Crystal  Space group  Case  Functional  Remark  Result  measured
CaIn  #221  -  the RPA on formation and cohesion (on r2SCAN's orbitals)  -  E_coh (RPA) 2.45 eV/atom  -
CaCl10Sr4  #71  -  r2SCAN  -  incompressibility 39 GPa  -
hexagonal lanthanum sesquioxide  -  -  r2SCAN, harmonic  -  lowest Γ-point optical phonon frequency (r2SCAN, negative if imaginary) 102 cm^-1; highest optical phonon frequency at the Gamma point calculated with r2SCAN without LO/TO splitting 441 cm^-1; lowest phonon frequency at cell-doubling wave vectors from r2SCAN (negative values denote imaginary modes) 62 cm^-1; max. imag. phonon freq. (r2SCAN, listed as negative, 0 if none) 0 cm^-1; highest phonon frequency calculated with r2SCAN 558 cm^-1; average phonon frequency ⟨ω⟩ calculated with r2SCAN 253 cm^-1  highest zone-centre phonon 408 cm⁻¹ (single crystal, Raman spectroscopy)
CaMg2P2  P-3m1  -  r2SCAN  -  formation enthalpy -1.15 eV/atom  -
SeSn2Te  #166  -  r2SCAN  -  formation enthalpy -0.33 eV/atom  -
Cr3GaN  #115  (111) face  r2SCAN  -  E_surf 1.78 J m-2  -
Sr3(AsO4)2  R-3m  (0001) surface  r2SCAN+rVV10  -  E_surf 0.86 J m-2  -
TiV5  #12  (11-1) face  PBEsol  -  E_surf 2.60 J m-2  -
CaGa  Cmcm  -  r2SCAN  -  incompressibility 39 GPa  -
marcasite-type FeP2  Pnnm  -  r2SCAN  -  volume per atom 12.6 Å^3/atom  -
PtThSe2  P3m1  -  HSE06, on rev-vdW-DF2's cells  -  HSE06 energy gap variation ΔE_g upon 1% in-plane stretching -33.9 meV  -
Mg2P2Sr  #164  -  HSE06  -  calculated smallest direct gap 2.98 eV  -
Co2CuFe8  #12  double counting: fixed, bands: pbesol, kelvin: 600  PBEsol+DMFT at 600 K with a fixed double counting  -  minimum of the magnetic-ion character at the VBM and at the CBM (DMFT, 0 if gapless or if the gap is set by a wide band) 0.00 %; mean persistent Fe moment (DMFT) 2.03 μB  -
Ba3Ti3O6(BO3)2  P-62m  (21-31) surface  r2SCAN  -  E_surf 1.11 J m-2  -
Br4MgNa2  #65  -  the RPA on formation and cohesion (on r2SCAN's orbitals)  -  ΔE_f^RPA -1.83 eV/atom; E_coh (RPA) 2.98 eV/atom  -
BeBi2Ti6  #189  -  r2SCAN  -  density ρ 7.25 g/cm3; energy relative to competing phases -14 meV per atom; cohesive energy per atom 4.28 eV/atom; density of states at the Fermi energy 0.64 per eV per atom  -
CrB-type vanadium monoboride  -  (010) face  r2SCAN  -  E_surf 4.06 J m-2  -
As16S17  P2  (001) surface  r2SCAN+rVV10  perhaps lowered by a distortion  E_surf 0.13 J m-2  -
BiPbPd2  #8  -  r2SCAN+rVV10  -  volume per atom 20.8 Å^3/atom  -
Al2B2Fe  #127  -  r2SCAN  -  largest atomic magnetic moment 0.75 μB; magnetization 0.00 T; magnitude of the spin polarisation P at the Fermi energy 0.00 %; energy by which FM order is favored over the best competing order -4 meV per magnetic atom  -
Zn2GeS4  I-4  (110) surface  r2SCAN  -  E_surf 0.65 J m-2  -
Bi3IrO7  #63  -  r2SCAN  -  volume per atom 14.0 Å^3/atom  -
CsN2  Immm  (100) surface  r2SCAN  -  vacuum work function 1.07 eV  -
As3CaNi4  #123  (103) face, no spin  r2SCAN  -  E_surf 0.68 J m-2  -